Computed values

TiZr2MoN4 (P3m1) / PBEsol / transverse sound velocity vt of the polycrystalline aggregate: 4.413 km/s / ΘD (elastic): 659.9 K
MnVCo₆Al₄ (I4/mmm) / PET-OMat-S (machine-learned potential) / transverse sound velocity vt of the polycrystalline aggregate: 3.826 km/s / ΘD (elastic): 557.6 K
RuGa₂ (P4/mmm) / HSE06 / transverse sound velocity vt of the polycrystalline aggregate: 3.085 km/s / ΘD (elastic): 400.6 K; vs experiment: RuGa2 (orthorhombic TiSi2 type, Fddd): Debye temperature 450 K (ceramic, from elastic constants, ultrasonic pulse echo)
CoPtH6 (R-3) / HSE06 / transverse sound velocity vt of the polycrystalline aggregate: 2.112 km/s / ΘD (elastic): 359.9 K
ordered PtSi₀.₅Ge₀.₅ (Pmc2₁) / PET-OMAD-S (machine-learned potential) / transverse sound velocity vt of the polycrystalline aggregate: 2.001 km/s / ΘD (elastic): 269.0 K
CuAg₃Ge₂S₄Te₂ (P1) / PBEsol / transverse sound velocity vt of the polycrystalline aggregate: 1.843 km/s / ΘD (elastic): 216.5 K
ordered LiIn₀.₅Ga₀.₅S₁.₅Se₀.₅ (P1) / PET-OMat-S+D3(BJ) (machine-learned potential) / transverse sound velocity vt of the polycrystalline aggregate: 2.289 km/s / ΘD (elastic): 273.9 K
BeCd4SeTe4 (Imm2) / PBEsol / transverse sound velocity vt of the polycrystalline aggregate: 1.685 km/s / ΘD (elastic): 180.9 K
RbVOBr₃Cl (P1) / PBEsol / transverse sound velocity vt of the polycrystalline aggregate: 1.122 km/s / ΘD (elastic): 123.1 K
ordered CaMgSn₀.₇₅Ge₀.₂₅ (I4mm) / HSE06 / transverse sound velocity vt of the polycrystalline aggregate: 3.022 km/s / ΘD (elastic): 332.3 K
Y₂LuRu₂In (I4/mmm) / PET-MAD-S 1.6 (machine-learned potential) / transverse sound velocity vt of the polycrystalline aggregate: 2.297 km/s / ΘD (elastic): 275.2 K
BaSr₂S₃ (Immm) / PBEsol / transverse sound velocity vt of the polycrystalline aggregate: 2.776 km/s / ΘD (elastic): 300.9 K
La₃FeRu₂Co₆ (C2/m) / SevenNet-0 (machine-learned potential) / transverse sound velocity vt of the polycrystalline aggregate: 1.819 km/s / ΘD (elastic): 232.7 K
Na₃TaSe₂Po₂ (Fmm2) / PBEsol / transverse sound velocity vt of the polycrystalline aggregate: 1.099 km/s / ΘD (elastic): 118.8 K
VSi₄C₅ (P3m1) / PBEsol / transverse sound velocity vt of the polycrystalline aggregate: 6.136 km/s / ΘD (elastic): 924.6 K
LiTaNb₂O₈ (Cm) / PBEsol / transverse sound velocity vt of the polycrystalline aggregate: 3.054 km/s / ΘD (elastic): 430.5 K